Simulation summary

compound & symmetry & experiment & theory & enthalpy of formation [eV per atom] \\
\hline
Cu$_{2}$CdSnSe$_{2}$S$_{2}$ & #5 & - & r2SCAN+rVV10 & -0.48 \\
Li4Nb3TeO12 & P1 & - & DFT-r2SCAN & -2.42 \\
Bi$_{5}$Se$_{8}$ & #216 & - & r2SCAN+rVV10 & -0.31 \\
YRuCu & #74 & - & DFT-r2SCAN & -0.28 \\
CdSc$_{2}$S$_{4}$ thiospinel & - & - & DFT-r2SCAN & -1.82 \\
rock-salt BaS & Fm-3m & formation enthalpy = -443.5 kJ/mol, or -2.298 eV/atom (NaCl type, 298 K) & r2SCAN+rVV10 & -2.45 \\
Ca$_{3}$SnSe$_{4}$ & #123 & - & r2SCAN+rVV10 & -1.85 \\
Ca14CdZnO16 & Pmmm & - & r2SCAN+U & -3.05 \\
Tl2CeSe3 & P2_1/m & - & r2SCAN+rVV10 & -1.17 \\
Sr$_{2}$Cd$_{6}$In & #63 & - & DFT-r2SCAN & -0.30 \\
Nd$_{5}$CoTe$_{2}$ & #55 & - & DFT-r2SCAN & -0.85 \\
GaF$_{3}$ (gallium fluoride) & #167 & formation enthalpy = -1160 kJ/mol (298 K, thermochemical tables) & DFT-r2SCAN & -2.90 \\